PBEsol+D3(BJ) gives LaSO (Cmce) a calculated band gap Eg of 1.3 eV. Experiment gives it a band gap of 2.56 eV (powder, diffuse reflectance).

DFT-PBE gives NaIn2 (P6/mmm, #191) a formation energy from the elements of -0.1 eV per atom.